La₂MgCoTe (space group P4/mmm)
functional: r2SCAN+rVV10
zz component of the La electric-field-gradient tensor in its principal axis system: -14.4 ×10²¹ V/m²
EFG asymmetry parameter η at the La site: 0.91
La quadrupolar coupling magnitude: 71.9 MHz
highest-frequency La NQR line: 14.0 MHz
zz component of the Mg electric-field-gradient tensor in its principal axis system: -5.92 ×10²¹ V/m²
EFG asymmetry parameter η at the Mg site: 0.00

Y₄ZrAs₅ (space group I4/m)
functional: DFT-r2SCAN
400–700 nm absorption cross section per volume of a sphere in water in the small-particle limit: 12 μm²/μm³
700–1350 nm absorption cross section per volume of a sphere in water in the small-particle limit: 6.1 μm²/μm³

K2MoO3S (space group C2/m)
functional: DFT-HSE06
calculated direct band gap: 4.04 eV
calculated E_gap with SO coupling: 4.03 eV

YPt₂In (space group P6₃/mmc)
functional: DFT-r2SCAN
D(EF): 0.56 per eV per atom

triplite-type Co₂(PO₄)F
functional: r2SCAN+U
elastic stiffness constant C11: 198 GPa
elastic stiffness constant C12: 96.0 GPa
elastic stiffness constant C13: 105 GPa
elastic stiffness constant C22: 204 GPa
elastic stiffness constant C23: 86.0 GPa
elastic stiffness constant C33: 216 GPa

CrSBr (space group Pmmn)
functional: r2SCAN+rVV10
calculated direct band gap: 0.91 eV
experiment: band gap = 1.54 eV (FeOCl-type layered, scanning tunnelling spectroscopy)

Ba₃CaBi₂O₉ (space group P3̄m1)
functional: DFT-r2SCAN
formation energy per atom: -2.23 eV/atom

NaB(OH)₄ (space group P2₁/c)
functional: r2SCAN+rVV10
hole effective mass at 3° from the c axis: 4.2 m0
hole effective mass at 3° from the a* axis: 14 m0
mh* (∥ b): 30 m0

C₁₃H₁₉NO₃ (space group P2₁)
functional: r2SCAN+rVV10
2p orbital population per C atom (occupied states): 2.8
C 2p-band center vs. VBM (occupied states): -5.09 eV
1s orbital population per H atom (occupied states): 0.7
H 1s-band center vs. VBM (occupied states): -5.49 eV
2p orbital population per O atom (occupied states): 4.6
O 2p-band center vs. VBM (occupied states): -4.21 eV

Mn₂I₃Br₃ (space group Pm)
functional: DFT-HSE06
calculated energy band gap: 0.00 eV

ZrFe₄In (space group F4̄3m)
functional: DFT-r2SCAN
zz component of the Zr electric-field-gradient tensor in its principal axis system: 0.00 ×10²¹ V/m²
zz component of the Fe electric-field-gradient tensor in its principal axis system: -7.99 ×10²¹ V/m²
EFG asymmetry parameter η at the Fe site: 0.00
zz component of the In electric-field-gradient tensor in its principal axis system: 0.00 ×10²¹ V/m²

SrV₃O₉ (space group C222₁)
functional: DFT-HSE06
calculated direct band gap: 1.56 eV

Ba3Ru2IrO9 (space group R-3m)
functional: DFT-r2SCAN
D(EF): 0.19 per eV per atom

CoMnB₂O₅ (space group P1̄)
functional: r2SCAN+U
Mn quadrupolar coupling magnitude: 18.8 MHz
highest-frequency Mn NQR line: 5.55 MHz

Sb₃O₇F (space group Cmmm)
functional: DFT-HSE06
calculated energy band gap: 1.10 eV

CrPSe₄ (space group C2/m)
functional: r2SCAN+rVV10
mean Cr spin magnetic moment including the spin polarization it induces: 3 Bohr magnetons